Y3Sc2InN6 (C2/m)
functional: TPSSh
theoretical direct band gap: 1.365 eV

NaLi2As (Fm-3m)
functional: r2SCAN
theoretical band-gap energy: 1.67 eV

intermetallic Li₂Zn₃Al (R3̄m)
functional: HSE06
mean density of states in a window of roughly ±0.2 eV centred on EF: 0.266 states/eV per atom

intermetallic Ag₂In (Cmcm)
functional: BEEF-vdW
mean density of states in a window of roughly ±0.4 eV centred on EF: 0.306 states/eV per atom

Rh2ZnIn (P4/mmm), +1% biaxial strain in the (110) plane
functional: HSE06
remark: without LO-TO splitting
maximum zone-center phonon frequency (no LO-TO splitting): 207 1/cm

intermetallic WRu₃ (Pmm2)
functional: r2SCAN+SOC
enthalpy of formation: -0.01 eV per atom

Cd₂Zn₃S₃Se₂ (R3m)
functional: r2SCAN
enthalpy of formation: -0.82 eV per atom

In4GaAsSb4 (R3m)
functional: PET-OMat-S (machine-learned potential)
cell volume per atom: 33.9 Å³ per atom

Al5N2Sb3 (Imm2)
functional: BEEF-vdW
cell volume per atom: 20.2 Å³ per atom

Ge₂SeTe (Pmm2)
functional: WC
cell volume per atom: 24.2 Å³ per atom

intermetallic PtPdIn (C2/m)
functional: PBEsol
remark: without LO-TO splitting
maximum zone-center phonon frequency (no LO-TO splitting): 192 1/cm

Ti4N2PAs (P-6m2)
functional: PBEsol
volumetric mass density: 5.551 g/cc
mean nearest-neighbour (NN) spacing: 2.216 Å
cell parameter a: 3.134 Å
unit-cell parameter c: 11.44 Å
mean distance d_avg of the 3 nearest atoms from the Ti site: 2.115 Å

LaScO₃ (lanthanum scandate) (R3̄)
functional: r2SCAN
enthalpy of formation: -3.70 eV per atom

LaNbO4 (P2/c), on the lattice of LuNbO4
functional: r2SCAN
mean nearest-neighbour (NN) spacing: 1.941 Å
mean distance d_avg of the 8 nearest atoms from the La site: 2.359 Å

cadmium zinc telluride (CdZn₃Te₄) (P4̄m2)
functional: HSE06
theoretical band-gap energy: 1.99 eV

LiNbO3-type magnesium titanate (R3c)
functional: TPSS
enthalpy of formation: -3.01 eV per atom
measured: MgTiO3 (R-3): formation enthalpy -1570 kJ/mol (298 K, Kubaschewski's thermochemical tables)